Calculated properties

crystal	symmetry	case	functional	remark	result	measured
InHg2AgSe4	I-42m	-2% biaxial strain in the (001) plane	HISS	-	calculated energy band gap 0.78 eV	-
Bi2GeO5	Cmc2_1	+1.5% biaxial strain in the (100) plane, other dimensions held	PET-OMAD-S (machine-learned potential)	-	ΔE vs. the undeformed cell 2.825 meV/atom; mean biaxial stress (tension positive) 1.967 GPa	-
Ge3Si5	R3m	-	PET-MAD-S 1.6 (machine-learned potential)	-	atomic volume 21.1 A^3/atom	-
AlInPd2	Fm-3m	-	DFT-PBEsol	-	Hill-averaged Poisson ratio 0.407; polycrystalline longitudinal elastic wave velocity v_l 4.565 km s⁻¹; transverse acoustic velocity v_T in polycrystalline form 1.811 km s⁻¹; Debye temperature from elastic constants 244.1 K	-
Cu2CaSrSi2	P4mm	-	HSE12s+SOC	-	calculated energy band gap 0.00 eV	-
beta-ZrBaF6	-	-	optB86b-vdW	-	calculated direct gap E_g,dir 6.593 eV	-
marcasite-type RuN2	-	at 6 GPa	PBEsol+DMFT	-	largest local d moment surviving at long times in the paramagnet 0.118 μ_B; maximum equal-time d-shell moment 1.462 μ_B; QP mass enhancement 1.170	-
Sr2YFeO6	Fm-3m	-	vdW-DF2	not the ground state; without LO-TO splitting	highest-frequency Γ mode without LO–TO splitting 731 1/cm	-
ScAuZnIn	F-43m	-	hybrid DFT (HSE06)	doubtful: it includes the strain energy of another functional's geometry	formation energy from the elements -0.50 eV atom⁻¹	-
K6O2Se	P-31m	-	DFT (LDA)	-	calculated energy band gap 0.87 eV	-
PtIr2Zr	P4/mmm	-	DFT (r2SCAN)	-	DOS near E_F (about ±0.2 eV) 0.429 states/eV per atom; average Fermi velocity 6.258 10⁵ m/s; ħω_p (directional average) 5.585 eV; in-plane Drude plasma frequency 5.755 eV; Drude plasma frequency for light polarized along c 5.228 eV; mean ρ_0 × λ over crystal directions 11.04 10⁻¹⁶ Ω m²	-
ZrS3	P2_1/m	-1.2% biaxial strain in the (001) plane	GFN1-xTB (tight binding)	doubtful: it relaxed to a cell whose proportions differ from the given one's by over 8%	atomic volume 18.7 A^3/atom	-
SnCu2MgTeSe3	Cm	-	DFT (r2SCAN)	-	atomic volume 25.4 A^3/atom	-
TiLi2TeO6	Fm-3m	-	mBEEF	-	atomic volume 11.0 A^3/atom	-
K4Na3LiS2Se2	Fmm2	-	DFT (r2SCAN)	-	density ρ 2.390 g cm⁻³; ⟨d_NN⟩ 2.906 Å; unit-cell edge length a 9.226 Å; unit-cell parameter b 9.230 Å; unit-cell parameter c 14.82 Å; mean Li–neighbor distance (4 nearest neighbors) 2.711 Å	-
Rh7Ga	Fm-3m	+0.8% uniaxial strain along [001]	hybrid DFT (HSE06)	without LO-TO splitting	highest-frequency Γ mode without LO–TO splitting 263 1/cm	-
Ga2NiZr6	P-62m	at 2 GPa	OFR2	-	atomic volume 19.2 A^3/atom	-
MgSrBa2	P4/mmm	-	PET-MAD-S 1.6 (machine-learned potential)	-	VRH shear modulus G 7.29 GPa; VRH-averaged elastic modulus E 17.65 GPa; elastic stiffness constant C11 19.31 GPa; elastic stiffness constant C12 5.37 GPa; elastic stiffness constant C13 7.61 GPa; elastic stiffness constant C33 12.51 GPa	-
AuCaRbS2	Cmme	-	vdW-DF-C09	doubtful: it relaxed to a cell whose proportions differ from the given one's by over 8%	average electron effective mass 0.69 m0	-
Sn2OBr2	C2/m	-	rVV10	without LO-TO splitting	highest-frequency Γ mode without LO–TO splitting 564 1/cm	-
WYBaNaO6	F-43m	-	DFT-PBEsol	without LO-TO splitting	highest-frequency Γ mode without LO–TO splitting 876 1/cm	-
BaSrPt2Ge6	Amm2	-	hybrid DFT (HSE06)	-	formation energy from the elements -0.68 eV atom⁻¹	-
FeB	Cmcm	+2.4% biaxial strain in the (001) plane, other dimensions held	hybrid DFT (HSE06)	doubtful: the cells may be in different spin or electronic states, so their differences needn't come from the stated change	DOS near E_F (about ±0.2 eV) 0.206 states/eV per atom; spin polarisation near the Fermi level -23.99 %; largest local spin magnetic moment μ_spin 3.049 μ_B; ΔE vs. the undeformed cell 0.058 meV/atom; mean biaxial stress (tension positive) 5.856 GPa	unstrained FeB (Pnma): ordered moment 1.1 μB (for Fe, 4 K, magnetisation)
SnNiCoMn	F-43m	on the lattice of MnCoNiAl	DFT (r2SCAN)	-	lowest optical-branch frequency at the BZ center (negative for an imaginary mode) 256.2 1/cm	-
Co4Mn3Ge	I4/mmm	-0.8% biaxial strain in the (100) plane	DFT-PBEsol	-	calculated energy band gap 0.00 eV	-
stannite-type CdCu2SiTe4	-	-2% uniaxial strain along [100]	DFT-PBEsol	-	lowest optical-branch frequency at the BZ center (negative for an imaginary mode) 40.73 1/cm	-
GeS2	Cmc2_1	-	rVV10	-	atomic volume 20.4 A^3/atom	GeS2 (I-42d): volume 22.88 Å³/atom (diffraction)
Sr2TiAlO6	Fm-3m	on the lattice of Sr2ZrAlO6	rMS-RPBEl	-	DOS near E_F (about ±0.2 eV) 0.471 states/eV per atom	-
BaLaSc2O6	Fm-3m	-	DFT (r2SCAN)	-	atomic volume 13.9 A^3/atom	-
SnAlCu	F-43m	-	PET-OMat-S (machine-learned potential)	-	polycrystalline longitudinal elastic wave velocity v_l 4.136 km s⁻¹; transverse acoustic velocity v_T in polycrystalline form 2.042 km s⁻¹; Debye temperature from elastic constants 256.2 K	-
Al4Ni5Sc	P4/mmm	-	DFT (r2SCAN)	-	atomic volume 12.5 A^3/atom	-
BaTiAs2	P63/mmc	-	hybrid DFT (HSE06)	-	bulk modulus B 68 GPa	-